First-principles data

Calculations on ScGaAlN3 (Imm2) with r2SCAN meta-GGA yield a calculated VBM–CBM gap of 2.15 eV.
Calculations on a (100) film of PdNi (about 13 Å thick ({111} on the underlying cubic axes), with Pt for the outermost Pd) with DFT (PBEsol) yield a calculated VBM–CBM gap of 0.00 eV.
Calculations on the (010) WMo3 surface (Cmmm) (8.9 Å film) with DFT (PBEsol) yield a calculated VBM–CBM gap of 0.00 eV.
With PBE0, we obtain for Cd3SSe2 (R3) a calculated VBM–CBM gap of 2.32 eV.
Calculations on a two-dimensional (2D) nanosheet of NbSSe (P3m1) (4 layers) with PBE+D3(BJ) yield a calculated VBM–CBM gap of 0.00 eV.
With PBE0@PBE, we obtain for the (11-20) Ca2Cl3Br surface (P-6m2) (11.8 Å film) a calculated VBM–CBM gap of 6.13 eV.
Calculations on LaPd2P2 (Fmmm) with DFT (PBE) yield a calculated VBM–CBM gap of 0.00 eV.
Calculations on Zr3CN2 (Immm) with WC yield a calculated VBM–CBM gap of 0.00 eV.
Calculations on a sheet of ZrS2 (P-3m1) (1 layer) with HSE06@PBE yield a calculated VBM–CBM gap of 2.10 eV. When bulk ZrS2 (1T, P-3m1) is measured, the band gap is 1.7 eV.
With HSE06@PBE, we obtain for K2TaNbO6 (Fm-3m) (remark: doubtful: the result may have an error that comes from the set-up or the analysis) a calculated VBM–CBM gap of 3.68 eV. Measurements on KTa0.5Nb0.5O3 (alloy) find a band gap of 3.6 eV.
With DFT-LDA, we obtain for the (11-20) MgScGaO4 surface (R3m) (4.9 Å film) a calculated VBM–CBM gap of 2.98 eV.
Calculations on the (111) surface of C (Fd-3m) (10.3 Å film, hydrogen-capped) with HSE06@PBE yield a calculated VBM–CBM gap of 3.46 eV. Experiment gives bulk C (diamond, Fd-3m) a band gap of 5.4 eV (0 K).
With DFT (PBE), we obtain for the (001) surface of rock-salt LuBi (Fm-3m) (15.6 Å film) a calculated VBM–CBM gap of 0.00 eV. Experimentally, bulk LuBi (Fm-3m) has a band gap of 0 eV (metallic, no gap).
Calculations on Cs2Ag2I3Cl3 (Fmm2) with DFT (PBE) (remark: doubtful) yield a calculated VBM–CBM gap of 0.24 eV.
Calculations on a two-dimensional (2D) nanosheet of MoO3-II (2 layers) with DFT (PBEsol) yield a calculated VBM–CBM gap of 1.55 eV. When bulk MoO3 (Pnma) is measured, the band gap is 2.9 eV.
Calculations on the (11-20) Sc2O3 surface (R3m) (8.5 Å film) with DFT (PBEsol) yield a calculated VBM–CBM gap of 3.75 eV. In the lab, bulk Sc2O3 (Ia-3) shows a band gap of 6.0 eV (approximate).